Crystal, Symmetry, System, experiment, Theory, Result
monoclinic SiSI2, "C2/m, No. 12", -, -, vdW-DF, calculated band gap 0.0 eV
orthorhombic ordered Zr0.5Ti0.5Si, "Pmn2_1, No. 31", -0.5% isotropic strain within the (001) plane, -, DFT (PBEsol), lattice constant a 3.683 Å; lattice constant b 6.664 Å; lattice constant c 5.152 Å; density 5.128 g/cm³; mean distance to the nearest neighbour 2.520 Å; shortest distance from Si to its first shell of neighbours 2.421 Å
Cd5SeTe4, R3m, +1.6% biaxial strain in the (0001) plane, -, bond-order (force field), volume 33 Å³ per atom
scrutinyite-type SnO2, -, -, "SnO2 (tetragonal, P42/mnm): formation enthalpy = -580.7 kJ/mol (298 K)", SevenNet-0 (machine-learned potential), energy of formation -1.7 eV per atom
CsLiTa2O6, Fm-3m, -, -, SevenNet-l3i5 (machine-learned potential), lowest optical phonon at the zone centre (negative if imaginary) -195.4 cm⁻¹
hexagonal Cd4P2Se, "P-6m2, No. 187", -, -, PET-OMAD-S (machine-learned potential), energy of formation -0.1 eV per atom
tetragonal ordered CdS0.5Te0.5, "P-4m2, No. 115", -, -, Stillinger-Weber (force field), bulk modulus 49 GPa
rhombohedral As2FeGaO6, "R3, No. 146", -, -, DFT (PBEsol), volume 13 Å³ per atom
SnZnS2, P-6m2, on the lattice of PbZnS2, -, DFT-LDA, mean electron mass 0.55 electron masses
LuNi2 Laves phase, Fd-3m, -1.6% uniaxial strain along [001], -, PW91, calculated band gap 0.0 eV
FeCo2Ni3, C2/m, at 5 GPa, -, DFT-LDA, calculated band gap 0.0 eV
B2 NiSi, Pm-3m, -, NiSi (Pnma): volume = 12.15 Å³/atom (diffraction), GFN1-xTB (tight binding), volume 13 Å³ per atom